Simulation summary

At the GFN1-xTB (tight binding) level, hexagonal indium nitride in P63/mmc shows a volume of 15.2 Å³ per atom. In the lab, InN (P63mc) shows a volume of 15.39 Å³/atom (diffraction). At the DFT (PBE) level, trigonal ordered MoS1.5Se0.5 in P3m1 (-3% uniaxial strain along [1-100]) shows a calculated bandgap of 0.72 eV. Experimentally, MoS1.5Se0.5 (alloy, P63/mmc) has an optical gap of 1.79 eV (1 layer, photoluminescence). According to DFT (PBEsol), a sheet of InI3 has an electron affinity (EA) of 4.47 eV. According to MACE-MPA-0+D3(BJ) (machine-learned potential), monoclinic copper gallium aluminum oxide (Cu2GaAlO4) in P2/m (at 5 GPa) has a volume of 10.3 Å³ per atom. According to SevenNet-0 (machine-learned potential), orthorhombic lead titanium ruthenium oxide (Pb2TiRuO6) in Pmm2 has an enthalpy of formation of -1.66 eV per atom. According to DFT (PBEsol), tetragonal InPS4 in I-4 (-1.5% uniaxial strain along [001]) has a volume of 23.7 Å³ per atom. In experiments on unstrained InPS4 (I-4), the volume is 23.87 Å³/atom (diffraction). At the DFT (PBEsol) level, cubic barium titanate (+1.5% shear strain between [001] and [110]) shows a calculated lowest direct bandgap of 1.783 eV. In experiments on unstrained BaTiO3 (Pm-3m), the band gap is 3.41 eV (thermal gap from high-temperature equilibrium conductivity (above 600 C), conductivity minimum vs PO2). According to DFT (PBEsol), tetragonal titanium dioxide in P42/mnm (on the lattice of VO2) has a calculated bandgap of 1.93 eV. In experiments on unstrained TiO2 (rutile, P42/mnm), the band gap is 3.0 eV. According to PET-MAD-S 1.6 (machine-learned potential), cubic rhodium germanide in Pm-3m (+2.25% shear strain between [110] and [001]) has a strain energy Es of 0.550 meV per atom and a shear stress of 0.621 GPa. At the rev-vdW-DF2 level, trigonal Zn2SnSe2Te in P3m1 shows a calculated bandgap of 0.26 eV. According to PET-OMat-S (machine-learned potential), R-Nb2O5 in C2/m (+2% uniaxial strain along [100], other dimensions held) has a strain energy Es of 4.574 meV per atom and a uniaxial stress (+ tensile, − compressive) of 4.954 GPa. According to DFT (PBE), orthorhombic PbSiGe2 in Pmm2 (on the lattice of SnSiGe2) (remark: doubtful) has a near-Fermi-level density of states (DOS, window half-width ≈ 0.2 eV) of 0.078 states/eV per atom. According to EAM (force field), dhcp aluminum (+0.75% shear strain between [1-100] and [11-20]) (remark: without LO-TO splitting) has an ω_max(Γ) of 303 cm⁻¹. At the PET-MAD-S 1.6 (machine-learned potential) level, hcp strontium shows a volume of 57.2 Å³ per atom. As measured, Sr (Fm-3m) has a volume of 56.32 Å³/atom (diffraction). According to DFT (PBEsol), monoclinic lutetium stannate in C2/m has an enthalpy of formation of -2.47 eV per atom. At the rev-vdW-DF2 level, hexagonal MoSSe in P-6m2 (+4.5% shear strain between [1-100] and [0001]) shows a calculated lowest direct bandgap of 0.826 eV.